Simulation summary

With DFT-PBEsol, we obtain for the Li-Nb-Pt-Cd compound LiNbPtCd (F-43m, No. 216) a second-order elastic constant C44 of 100.7 GPa, a Voigt-Reuss-Hill Poisson ratio ν_VRH of 0.311, a longitudinal acoustic velocity (polycrystalline average) of 4.734 km s⁻¹, a polycrystalline transverse sound velocity of 2.477 km s⁻¹ and a Debye temperature (elastic) of 329.9 K.

Calculations on NiFe2ZnN (nickel iron zinc nitride) (P4/mmm, No. 123) with MACE-MPA-0 (machine-learned potential) yield a second-order elastic constant C44 of 64.90 GPa, a Voigt-Reuss-Hill Poisson ratio ν_VRH of 0.305, a longitudinal acoustic velocity (polycrystalline average) of 5.761 km s⁻¹, a polycrystalline transverse sound velocity of 3.050 km s⁻¹ and a Debye temperature (elastic) of 458.1 K.

With DFT-PBEsol, we obtain for CaCu2Se2 (P-3m1) a second-order elastic constant C44 of -3.27 GPa.

With MACE-MPA-0+D3(BJ) (machine-learned potential), we obtain for MgZn5Te6 (magnesium zinc telluride) (P3m1, No. 156) a second-order elastic constant C44 of 14.53 GPa, a Voigt-Reuss-Hill Poisson ratio ν_VRH of 0.339, a longitudinal acoustic velocity (polycrystalline average) of 3.748 km s⁻¹, a polycrystalline transverse sound velocity of 1.851 km s⁻¹ and a Debye temperature (elastic) of 200.4 K.

Calculations on the Ba-Y-Ca compound BaY4Ca (P4/mmm, No. 123) with SevenNet-0 (machine-learned potential) yield a second-order elastic constant C44 of 6.20 GPa, a Voigt-Reuss-Hill Poisson ratio ν_VRH of 0.378, a longitudinal acoustic velocity (polycrystalline average) of 2.997 km s⁻¹, a polycrystalline transverse sound velocity of 1.327 km s⁻¹ and a Debye temperature (elastic) of 132.7 K.

With PET-MAD-S 1.6+D3(BJ) (machine-learned potential), we obtain for CsNa2CuO2 (cesium sodium copper oxide) (I4/mmm, No. 139) a second-order elastic constant C44 of 1.25 GPa and a Voigt-Reuss-Hill Poisson ratio ν_VRH of 0.405.

With DFT-PBEsol, we obtain for the Ba-Rh-Sn compound BaRh3Sn2 (P6/mmm, No. 191) a second-order elastic constant C44 of 71.13 GPa, an intraband plasma frequency ω_p (isotropic average) of 4.306 eV, an unscreened plasma energy in the basal plane of 2.840 eV, an unscreened plasma frequency along c of 6.283 eV, a direction-averaged ρλ of 18.20 10⁻¹⁶ Ω m² and an in-plane ρ_0 × λ (⊥ c) of 32.62 10⁻¹⁶ Ω m².

With PET-OMAD-S (machine-learned potential), we obtain for chalcopyrite copper indium diselenide (I-42d, No. 122) a second-order elastic constant C44 of 29.99 GPa, an ω_max(Γ) of the simulation cell of 207.8 cm^-1, a Voigt-Reuss-Hill Poisson ratio ν_VRH of 0.350, a longitudinal acoustic velocity (polycrystalline average) of 3.871 km s⁻¹, a polycrystalline transverse sound velocity of 1.859 km s⁻¹ and a Debye temperature (elastic) of 215.5 K. Experiment gives it a Poisson's ratio of 0.35 (polycrystal, 295 K, from pulse-echo speeds of sound), a longitudinal speed of sound of 3.77 km/s (diamond-like, literature experiment), a transverse speed of sound of 2.1 km/s (diamond-like, literature experiment) and a Debye temperature of 221.9 K (chalcopyrite).

With PET-MAD-S 1.6 (machine-learned potential), we obtain for the Y-Ru-Al compound Y5RuAl4 (P4/mmm, No. 123) a second-order elastic constant C44 of 56.69 GPa, a Voigt-Reuss-Hill Poisson ratio ν_VRH of 0.240, a longitudinal acoustic velocity (polycrystalline average) of 5.085 km s⁻¹, a polycrystalline transverse sound velocity of 2.974 km s⁻¹ and a Debye temperature (elastic) of 346.9 K.

With MACE-MPA-0 (machine-learned potential), we obtain for ZrNiGe2 (zirconium nickel germanide) (P4/nmm, No. 129) a second-order elastic constant C44 of 92.99 GPa, a Voigt-Reuss-Hill Poisson ratio ν_VRH of 0.245, a longitudinal acoustic velocity (polycrystalline average) of 5.324 km s⁻¹, a polycrystalline transverse sound velocity of 3.093 km s⁻¹ and a Debye temperature (elastic) of 402.3 K.

Calculations on SrHOBr (P6_3mc, No. 186) with SevenNet-l3i5 (machine-learned potential) yield a second-order elastic constant C44 of 10.71 GPa, a Voigt-Reuss-Hill Poisson ratio ν_VRH of 0.307, a longitudinal acoustic velocity (polycrystalline average) of 3.780 km s⁻¹, a polycrystalline transverse sound velocity of 1.993 km s⁻¹ and a Debye temperature (elastic) of 241.1 K.

With PET-OMAD-S (machine-learned potential), we obtain for chalcopyrite magnesium germanium arsenide a second-order elastic constant C44 of 32.48 GPa, a Voigt-Reuss-Hill Poisson ratio ν_VRH of 0.305, a longitudinal acoustic velocity (polycrystalline average) of 4.593 km s⁻¹, a polycrystalline transverse sound velocity of 2.431 km s⁻¹ and a Debye temperature (elastic) of 278.0 K.

With DFT (r2SCAN), we obtain for HfRu2Ge (hafnium ruthenium germanide) (P4/mmm, No. 123) a second-order elastic constant C44 of 103.7 GPa, a Voigt-Reuss-Hill Poisson ratio ν_VRH of 0.304, a longitudinal acoustic velocity (polycrystalline average) of 5.412 km s⁻¹, a polycrystalline transverse sound velocity of 2.873 km s⁻¹ and a Debye temperature (elastic) of 387.6 K.

Calculations on the La-Au-Co compound LaAuCo2 (R3m, No. 160) with SevenNet-0 (machine-learned potential) yield a second-order elastic constant C44 of 14.43 GPa, a Voigt-Reuss-Hill Poisson ratio ν_VRH of 0.411, a longitudinal acoustic velocity (polycrystalline average) of 3.429 km s⁻¹, a polycrystalline transverse sound velocity of 1.330 km s⁻¹ and a Debye temperature (elastic) of 166.9 K.

Calculations on Hf5AlC2 (P-6m2) with PET-OMAD-S (machine-learned potential) yield a second-order elastic constant C44 of 60.79 GPa, a Voigt-Reuss-Hill Poisson ratio ν_VRH of 0.253, a longitudinal acoustic velocity (polycrystalline average) of 4.328 km s⁻¹, a polycrystalline transverse sound velocity of 2.489 km s⁻¹ and a Debye temperature (elastic) of 320.5 K.

Calculations on CaScAs (calcium scandium arsenide) (P4/nmm, No. 129) with MACE-MPA-0 (machine-learned potential) yield a second-order elastic constant C44 of 34.93 GPa, a Voigt-Reuss-Hill Poisson ratio ν_VRH of 0.225, a longitudinal acoustic velocity (polycrystalline average) of 5.277 km s⁻¹, a polycrystalline transverse sound velocity of 3.145 km s⁻¹ and a Debye temperature (elastic) of 361.7 K.

With Stillinger-Weber (force field), we obtain for Hg4S2SeTe (I-42m, No. 121) a second-order elastic constant C44 of 23.90 GPa, a Voigt-Reuss-Hill Poisson ratio ν_VRH of 0.344, a longitudinal acoustic velocity (polycrystalline average) of 3.209 km s⁻¹, a polycrystalline transverse sound velocity of 1.564 km s⁻¹ and a Debye temperature (elastic) of 172.6 K.

Calculations on Sr4Sb2O (I4mm) with SevenNet-l3i5 (machine-learned potential) yield a second-order elastic constant C44 of 15.58 GPa, a Voigt-Reuss-Hill Poisson ratio ν_VRH of 0.292, a longitudinal acoustic velocity (polycrystalline average) of 3.634 km s⁻¹, a polycrystalline transverse sound velocity of 1.971 km s⁻¹ and a Debye temperature (elastic) of 207.9 K.

Calculations on NaSnP (sodium tin phosphide) (R3m, No. 160) with MACE-MPA-0 (machine-learned potential) yield a second-order elastic constant C44 of 7.24 GPa and a Voigt-Reuss-Hill Poisson ratio ν_VRH of 0.298.

Calculations on Au2Ga (P63/mmc) with PET-OMat-S (machine-learned potential) yield a second-order elastic constant C44 of 47.28 GPa and a Voigt-Reuss-Hill Poisson ratio ν_VRH of 0.420.

With SevenNet-l3i5 (machine-learned potential), we obtain for HfV2C3 (hafnium vanadium carbide) (P-3m1, No. 164) a second-order elastic constant C44 of 188.7 GPa, a Voigt-Reuss-Hill Poisson ratio ν_VRH of 0.267, a longitudinal acoustic velocity (polycrystalline average) of 7.615 km s⁻¹, a polycrystalline transverse sound velocity of 4.296 km s⁻¹ and a Debye temperature (elastic) of 657.6 K.

Calculations on Cu3CdZn2O6 (copper cadmium zinc oxide) (P3m1, No. 156) with SevenNet-l3i5 (machine-learned potential) yield a second-order elastic constant C44 of 11.23 GPa, a Voigt-Reuss-Hill Poisson ratio ν_VRH of 0.438, a longitudinal acoustic velocity (polycrystalline average) of 4.870 km s⁻¹, a polycrystalline transverse sound velocity of 1.614 km s⁻¹ and a Debye temperature (elastic) of 233.9 K.

Calculations on the V-Al compound V2Al3 (P4/m, No. 83) with PET-MAD-S 1.6 (machine-learned potential) yield a second-order elastic constant C44 of 111.5 GPa, a Voigt-Reuss-Hill Poisson ratio ν_VRH of 0.275, a longitudinal acoustic velocity (polycrystalline average) of 7.153 km s⁻¹, a polycrystalline transverse sound velocity of 3.986 km s⁻¹ and a Debye temperature (elastic) of 544.6 K.

Calculations on Zn5Se4Te (R3m) with SevenNet-0 (machine-learned potential) yield a second-order elastic constant C44 of 16.32 GPa, a Voigt-Reuss-Hill Poisson ratio ν_VRH of 0.342, a longitudinal acoustic velocity (polycrystalline average) of 3.922 km s⁻¹, a polycrystalline transverse sound velocity of 1.921 km s⁻¹ and a Debye temperature (elastic) of 220.5 K.

Calculations on PbCaAgNaCl6 (R3, No. 146) with PET-OMat-S (machine-learned potential) yield a second-order elastic constant C44 of 8.83 GPa, an ω_max(Γ) of the simulation cell of 220.0 cm^-1, a Voigt-Reuss-Hill Poisson ratio ν_VRH of 0.366, a longitudinal acoustic velocity (polycrystalline average) of 3.246 km s⁻¹, a polycrystalline transverse sound velocity of 1.493 km s⁻¹ and a Debye temperature (elastic) of 164.6 K.

With PET-OMat-S (machine-learned potential), we obtain for the Ta-Ni compound Ta3Ni (P4/mmm, No. 123) a second-order elastic constant C44 of 50.64 GPa, a Voigt-Reuss-Hill Poisson ratio ν_VRH of 0.394, a longitudinal acoustic velocity (polycrystalline average) of 4.062 km s⁻¹, a polycrystalline transverse sound velocity of 1.696 km s⁻¹ and a Debye temperature (elastic) of 224.9 K.

With MACE-MPA-0 (machine-learned potential), we obtain for the Sc-Hf-Al compound Sc3HfAl8 (P3m1, No. 156) a second-order elastic constant C44 of 70.21 GPa, a Voigt-Reuss-Hill Poisson ratio ν_VRH of 0.228, a longitudinal acoustic velocity (polycrystalline average) of 7.070 km s⁻¹, a polycrystalline transverse sound velocity of 4.199 km s⁻¹ and a Debye temperature (elastic) of 527.5 K.

With MACE-MPA-0 (machine-learned potential), we obtain for CsRbCa2Bi2 (P4mm) a second-order elastic constant C44 of 6.67 GPa, a Voigt-Reuss-Hill Poisson ratio ν_VRH of 0.272, a longitudinal acoustic velocity (polycrystalline average) of 2.464 km s⁻¹, a polycrystalline transverse sound velocity of 1.380 km s⁻¹ and a Debye temperature (elastic) of 129.8 K.

With PET-OMAD-S (machine-learned potential), we obtain for BeZnS2 (beryllium zinc sulfide) (I-42d, No. 122) a second-order elastic constant C44 of 60.81 GPa, a Voigt-Reuss-Hill Poisson ratio ν_VRH of 0.265, a longitudinal acoustic velocity (polycrystalline average) of 6.468 km s⁻¹, a polycrystalline transverse sound velocity of 3.659 km s⁻¹ and a Debye temperature (elastic) of 476.1 K.

Calculations on MgCd2ZnO4 (magnesium cadmium zinc oxide) (P3m1, No. 156) with PET-MAD-S 1.6 (machine-learned potential) yield a second-order elastic constant C44 of 19.09 GPa, a Voigt-Reuss-Hill Poisson ratio ν_VRH of 0.397, a longitudinal acoustic velocity (polycrystalline average) of 5.141 km s⁻¹, a polycrystalline transverse sound velocity of 2.127 km s⁻¹ and a Debye temperature (elastic) of 297.7 K.

Calculations on Hg3Zn2Se5 (R3m) with Stillinger-Weber (force field) yield a second-order elastic constant C44 of 17.63 GPa, a Voigt-Reuss-Hill Poisson ratio ν_VRH of 0.332, a longitudinal acoustic velocity (polycrystalline average) of 3.463 km s⁻¹, a polycrystalline transverse sound velocity of 1.738 km s⁻¹ and a Debye temperature (elastic) of 196.4 K.

With MACE-MPA-0+D3(BJ) (machine-learned potential), we obtain for PtZr2S4Se2 (P3m1, No. 156) a second-order elastic constant C44 of 10.66 GPa and a Voigt-Reuss-Hill Poisson ratio ν_VRH of 0.250.